crystal  space group  case  lab value  functional  remark  result
monoclinic S$_5$SeTiZr  Pm, No. 6  -  -  PBE+D3(BJ)  -  volume 20 Å³/atom
monoclinic BiS$_3$Sb  P2$_1$/m, No. 11  two-dimensional (2D) nanosheet, 2 monolayers  -  PBE+D3(BJ)  -  mean distance to the nearest neighbour 2.666 Å; height between the outermost atoms 15.73 Å; mean spacing of the layers 9.166 Å
trigonal HfSe$_4$Ti  P$\bar{3}$m1, No. 164  substitutional Al on the Hf site, 1 in every 4 substituted  -  PET-OMAD-S (machine-learned potential)  doubtful: it includes the strain energy of another functional's geometry  substitution energy 2.3 eV
ZrGa2-type Al$_2$Ti(010)  -  t$_{film}$ = 12.2 Å  -  DFT-PBE  -  density of states within about 0.2 eV of the Fermi level 0.479 states/eV per atom
orthorhombic Ge$_7$Sn  Pmn2$_1$, No. 31  -  -  DFT (r2SCAN)  -  theoretical gap between filled and empty levels 0.000 eV
PbTe  -  film, in (010) orientation,, approximately 8 Å thick, with S on the outermost Te sites  -  rSCAN  -  theoretical band gap 1.1 eV
trigonal As$_3$In$_6$PSb$_2$  P3m1, No. 156  neutral P antisite on the As site (site 3 of 3), 36-atom host supercell  -  DFT-PBE  -  mean outward shift of the defect site's first shell of neighbours -0.068 Å; largest shift of a host atom 0.069 Å
rhombohedral P$_3$Sn  R$\bar{3}$m, No. 166  -  volume = 20.65 Å³/atom (diffraction)  PET-OMat-S (machine-learned potential)  -  volume 21 Å³/atom
hexagonal Hg$_2$Pr  P6/mmm, No. 191  -  -  DFT-PBEsol  not the ground state  net moment 0.9 μB/atom
orthorhombic Sb$_2$Se$_3$  Pnma, No. 62  two-dimensional (2D) nanosheet, 1 monolayer  Sb2Se3 (Pnma): electron affinity = 4.15 eV  BLYP+D3  -  electron affinity 4.3 eV
AlGa$_7$S$_4$Se$_2$Te$_2$  -  two-dimensional (2D) nanosheet  -  MACE-MPA-0 (machine-learned potential)  -  energy of mixing from Al4TeSeS2 and Ga4TeSeS2 as such sheets 0.421 meV/atom
cubic Al$_2$CMo$_3$  P4$_1$32, No. 213  substitutional N on the C site, 1 in every 4 substituted  -  DFT-PBEsol  -  substitution energy -0.9 eV
trigonal Be$_3$MgO$_4$(11$\bar{2}$0)  P3m1, No. 156  t$_{film}$ = 4.3 Å  -  DFT-PBE  -  mean distance to the nearest neighbour 1.623 Å; distance between the film's outermost nuclei 3.313 Å; shortest distance between two atoms 1.533 Å
rhombohedral AlNi  R$\bar{3}$m, No. 166  -  AlNi (Pm-3m): volume = 11.96 Å³/atom (diffraction)  r²SCAN+rVV10  -  volume 12 Å³/atom
orthorhombic AsIn$_2$Sb  Pmn2$_1$, No. 31  -  -  DFT-PBE  -  lattice constant a 4.527 Å; lattice constant b 9.068 Å; lattice constant c 6.360 Å; density 5.423 g/cm³; mean distance to the nearest neighbour 2.716 Å; shortest distance between two atoms 2.673 Å
cubic Al$_4$MgS$_8$Zn  F$\bar{4}$3m, No. 216  -  -  DFT-PBEsol  -  energy of formation -1.1 eV/atom
orthorhombic AsB$_3$Sb$_2$(100)  Imm2, No. 44  t$_{film}$ = 3.6 Å  -  DFT (LDA)  -  electron affinity 4.3 eV
hexagonal S$_4$VW  P$\bar{6}$m2, No. 187  neutral vacancy on the W sublattice, 24-atom host supercell  -  PBE+D3(BJ)  -  mean outward shift of the defect site's first shell of neighbours 0.003 Å; largest shift of a host atom 0.066 Å
tetragonal CdTe$_2$Zn(110)  I$\bar{4}$2d, No. 122  t$_{film}$ = 6.7 Å  -  DFT-PBEsol  -  electron affinity 3.7 eV
W2Se3Te  P3m1  neutral W vacancy (next to 6 Se), 24-atom cell, from the pure elements  -  PBE+D3(BJ)  -  defect formation energy 4.8 eV
rhombohedral CNNb$_2$(11$\bar{2}$0)  R$\bar{3}$m, No. 166  t$_{film}$ = 9.4 Å  -  DFT-PBE  -  density of states within about 0.2 eV of the Fermi level 0.475 states/eV per atom
trigonal GaIn$_3$Se$_2$Te$_2$  P3m1, No. 156  substitutional Sb on the Se site (next to 3 Ga), 1 in every 8 substituted  -  r²SCAN+D3(BJ)  doubtful: the moment doesn't fit the electron count, so bands are partly filled on this k-mesh  net spin moment of the cell 0.556 μB; largest spin moment on one atom 0.063 μB
InAlPAs  P3m1  neutral Al vacancy, 36-atom cell  -  DFT-PBE  -  mean outward shift of the defect site's first shell of neighbours -0.119 Å; largest shift of a host atom 0.656 Å
Ga3AlN4  Pm  Cd substituting for Ga (site 2 of 3), 1 in 12  -  DFT-PBE  doubtful: the moment doesn't fit the electron count, so bands are partly filled on this k-mesh  net spin moment of the cell 0.818 μB; largest spin moment on one atom 0.179 μB
Ga5AlP2As4  R3  neutral P vacancy (next to 4 Ga), 24-atom cell  -  DFT (LDA)  -  theoretical gap between filled and empty levels 0.000 eV
tetragonal Al$_2$AsSb  P$\bar{4}$m2, No. 115  neutral vacancy on the Al sublattice (next to 4 As), 32-atom host supercell  -  DFT-PBE  -  theoretical widest gap near the Fermi level 0.928 eV; theoretical gap between filled and empty levels 0.000 eV
monoclinic CdHgTe$_3$Zn(010)  Cm, No. 8  t$_{film}$ = 6.9 Å  -  MACE-MPA-0 (machine-learned potential)  -  surface energy 0.2 J/m2
zinc-blende GaP  F-43m  (110) surface, 7.8 Å film  electron affinity = 3.74 eV ((110) face, photoemission ionisation energy less the band gap)  DFT-PBEsol  -  electron affinity 4.0 eV
trigonal CdMgO$_3$Zn  P3m1, No. 156  -  -  DFT-PBE  without LO-TO splitting  top optical phonon 566 cm-1
Mn2Co4TlGa  R-3m  -  -  DFT (r2SCAN)  doubtful  density of states within about 0.4 eV of the Fermi level 0.789 states/eV per atom; spin polarisation near the Fermi level -34.48 %
fcc Sn(001)  -  t$_{film}$ = 9.5 Å  -  DFT-PBEsol  -  density of states within about 0.2 eV of the Fermi level 0.505 states/eV per atom
ZnCd3S2Se2  Fmm2  -  -  DFT-PBE  -  energy of mixing from Cd2SSe and Zn2SSe in the P-4m2 structure 5.331 meV/atom